With GGA-PBE, we obtain for CsCl-type RuAl a bulk modulus K of 205 GPa. In experiments on it, the bulk modulus is 208 GPa (polycrystal, experimental column of Table 8).